Computed values

## B6As in R-3m, neutral As vacancy, 56-atom cell
PBEsol results
mean outward shift of the defect site's first shell of neighbours: 0.008 Å
largest shift of a host atom: 0.165 Å

## cubic BaGeO₆SrZr in No. 216, Sr_{Ba}⁰ center, cell size N_atoms = 40
optB88-vdW results
computed widest gap near the Fermi level: 4.092 eV
computed gap between filled and empty levels: 4.092 eV

## Ta2N in P-31m
MACE-MPA-0 (machine-learned potential) results
volume: 13.6 Å³ per atom

## As₃GeP₃Si₅, atomically thin sheet
PBE results
remark: doubtful
electron affinity: 3.81 eV

## 3C-carborundum, (110) facet, d_slab = 4.6 Å, hydrogen termination
revPBE results
electron affinity: 2.37 eV

## ordered W₀.₅Mo₀.₅Si₂, thin film exposing the (100) face, ~9 Å slab cut parallel to the {110} planes of the tetragonal parent structure
PBEsol results
density of states within about 0.2 eV of the Fermi level: 0.475 states/eV per atom

## orthorhombic ordered In₀.₂Al₀.₈Sb in No. 44
PBE results
formation energy: -0.15 eV per atom

## monoclinic Mg₄PdZn in No. 12, (100) facet, slab thickness = 15.2 Å
PBE results
work function: 3.25 eV

## orthorhombic ordered Ge₀.₅Si₀.₅O₂ in No. 65, Al_{Si} center, sublattice concentration 1/4
PBE results
computed widest gap near the Fermi level: 2.763 eV
computed gap between filled and empty levels: 0.000 eV

## monoclinic MnRb₂Te₂ in No. 15
RPBE results
largest spin moment on one atom: 4.368 μB

## tetragonal O₈Rb₃Ta in No. 121, V_{Rb}⁰ center (12-fold site), cell size N_atoms = 24
r²SCAN results
mean outward shift of the defect site's first shell of neighbours: 0.053 Å
largest shift of a host atom: 0.116 Å

## hexagonal CoSe (cobalt monoselenide) in No. 194, (101̄0) facet, slab thickness = 12.3 Å
PBEsol results
surface energy: 0.65 J/m²

## orthorhombic CaN₂SrZn in No. 63
PBEsol results
mean distance from Sr to its 5 nearest neighbours: 2.610 Å

## trigonal Al₂Ge₂La in No. 164, Sb_{Ge} center, sublattice concentration 1/12
PBEsol results
remark: doubtful: it includes the strain energy of another functional's geometry
substitution energy: 0.48 eV

## hexagonal MoS₄Ta in No. 187, As_{S} center (next to 3 Ta), 6.25% As doping
PBE+D3(BJ) results
density of states within about 0.4 eV of the Fermi level: 0.367 states/eV per atom

## orthorhombic Ag₂BaS₄Sn in No. 23, Fe_{Sn} center, sublattice concentration 1/4
SevenNet-0 (machine-learned potential) results
substitution energy: 0.86 eV

## VReSi4, (100) film, about 8 Å thick ({001} on the underlying tetragonal axes)
vdW-DF-cx results
work function: 4.46 eV

## HfSiC2 in P3m1, Al substituting for Si (site 2 of 2), 1 in 8
PBE results
substitution energy: 0.94 eV

## orthorhombic BiPO₄ (bismuth orthophosphate) in No. 63, (001) facet, slab thickness = 14.4 Å
PBEsol results
surface energy: 0.35 J/m²

## monoclinic Ga₃In₂N₆Sc in No. 6
PBE results
remark: doubtful
hole mass (harmonic mean over directions): 0.357 m_e

## monoclinic Ir₅Ru in No. 12, (010) facet, slab thickness = 8.1 Å
r²SCAN results
remark: doubtful: it includes the strain energy of another functional's geometry
surface energy: 3.16 J/m²

## triclinic AlInO₅P in No. 1
r²SCAN results
density: 4.551 g/cm³
mean distance to the nearest neighbour: 1.677 Å
lattice constant a: 4.924 Å
lattice constant b: 6.465 Å
lattice constant c: 6.858 Å
mean distance from In to its 5 nearest neighbours: 2.367 Å

## tetragonal O₆Sr₂TiZr in No. 87, N_{O} center (4-fold site), 8.33% N doping
PBEsol results
net spin moment of the cell: 1 μB
largest spin moment on one atom: 0.458 μB

## orthorhombic lanthanum orthotantalate
LDA results
lattice constant a: 3.925 Å
lattice constant b: 14.49 Å
lattice constant c: 5.561 Å
experimental value: a = 3.935, b = 14.757, c = 5.633 Å (diffraction, on the paper's own axes)

## tetragonal Ge₃Pd₂Pt₂Si in No. 107
PET-OMAD-S (machine-learned potential) results
elastic constant C44: 54.76 GPa
highest zone-centre vibration of the computed cell: 358.1 cm⁻¹
energy of mixing from Pd4SiGe3 and Pt4SiGe3 in the I4mm structure: 6.581 meV/atom
Poisson's ratio (Hill average): 0.374
longitudinal speed of sound in a polycrystal: 4.262 km/s
transverse speed of sound in a polycrystal: 1.911 km/s

## rhombohedral elemental antimony in No. 166, Sn_{Sb} center, sublattice concentration 1/32
r²SCAN results
substitution energy: -0.03 eV

## ilmenite-type lithium metaniobate in No. 148, Mo_{Nb} center, sublattice concentration 1/8
PBEsol results
remark: doubtful
largest spin moment on one atom: 0.672 μB

## beta-trisilicon tetranitride, (0001) facet, slab thickness = 7.3 Å
PBE+D3(BJ) results
remark: doubtful: it includes the strain energy of another functional's geometry
surface energy: 3.04 J/m²
experimental value: Si3N4 (phase not stated): mean surface energy = 1.8 J/m² (clean powder)

## corundum-type diindium trioxide, (0001) facet, slab thickness = 12.1 Å
PBEsol results
surface energy: 1.21 J/m²

## hexagonal MoSeTe in No. 186
rev-vdW-DF2 results
electron effective mass: 0.52 electron masses

## orthorhombic InNi₂Sb in No. 31
AM05 results
density of states within about 0.2 eV of the Fermi level: 0.431 states/eV per atom

## monoclinic LaNb₂O₁₆Ta₂Y₃ in No. 5
PBEsol results
computed band gap: 3.69 eV